Computed values

[DFT-PBE] Hf5 N6 Zr1 (P-6m2), biaxial ε_∥ = -3.6%, (11-20) plane: volume = 11.2 Å3/atom
[PET-OMat-S (machine-learned potential)] Pt3 Te2, 2D sheet, isotropic in-plane strain of +1%: frequency of the lowest Γ-point optical mode (negative values denote imaginary frequencies) = -29.51 cm-1
[PET-OMat-S+D3(BJ) (machine-learned potential)] Ba2 O6 Ti1 Zr1 (Fm-3m), ε_[110] = +1%, uniaxial (remark: without LO-TO splitting): highest phonon wavenumber at q = 0 (without LO–TO splitting) = 760 cm-1
[DFT-PBEsol] S6 Sb2 W1 (Aea2): density ρ = 4.973 g/cm3, ⟨d_NN⟩ = 2.350 angstrom, length of lattice vector a = 6.841 angstrom, b = 18.33 angstrom, c-axis length = 6.602 angstrom, avg. 1NN shell distance (S site) = 2.491 angstrom
[GFN1-xTB (tight binding)] AlB5N6 (Amm2) (remark: doubtful: it relaxed to a cell whose proportions differ from the given one's by over 8%): CBM effective mass = 1.28 m_0
[DFT-PBEsol] Al1 Mo6 Pt1 (Pm-3): frequency of the lowest Γ-point optical mode (negative values denote imaginary frequencies) = 126.2 cm-1
[DFT-PBE] Fe1 Ni1 (P4/mmm), constrained to the FePd lattice: net spin moment = 1.76 μ_B/atom; vs lab value: unstrained Fe0.5Ni0.5 (alloy, Fm-3m): saturation moment per atom = 1.65 μB (magnetisation)
[DFT-PBEsol] GaAlO3 (R3c), -1.5% uniaxial strain along [0001]: calculated E_g (direct) = 4.025 eV; vs lab value: GaAlO3 (alloy, R-3c): band gap = 6.45 eV (film, XPS energy-loss onset)
[DFT-PBE] Br3 Cl3 Cs2 Ge2 (P-4m2), under 2 GPa: calculated E_g (direct) = 0.543 eV
[CHGNet 0.3.0 (machine-learned potential)] Ruddlesden-Popper Sr2MnO4, biaxial ε_∥ = -0.8%, (001) plane: volume = 13.3 Å3/atom; vs lab value: unstrained Sr2MnO4 (I4/mmm): volume = 12.80 Å³/atom (diffraction)
[DFT (LDA)] HfTiPtSe6 (P3m1): calculated electronic band gap = 0.00 eV
[PBE+U] Cs1 K2 Mn2 O4 (Fddd): formation enthalpy = -1.70 eV per atom